{"compound": "Ge2BiSbTeSe4", "space_group": "Cm", "method": "AM05", "remark": "doubtful: it includes the strain energy of another functional's geometry", "energy of mixing from Ge2BiSbTe5 and Ge2BiSbSe5 in the Cm structure [meV/atom]": -1.231}
{"compound": "InBr", "space_group": "Cmcm", "expt.": "smallest direct gap = 2.33 eV (2 K, polarised reflection)", "method": "HSE06@PBE", "computed smallest direct gap [eV]": 1.744}
{"compound": "WMo2S3Se3", "space_group": "Cm", "method": "PBE+D3(BJ)", "computed smallest direct gap [eV]": 1.377}
{"compound": "InTe", "space_group": "R3m", "system": "two-dimensional structure, 1L nanosheet", "method": "PBEsol+D3(BJ)", "ionization potential [eV]": 5.51}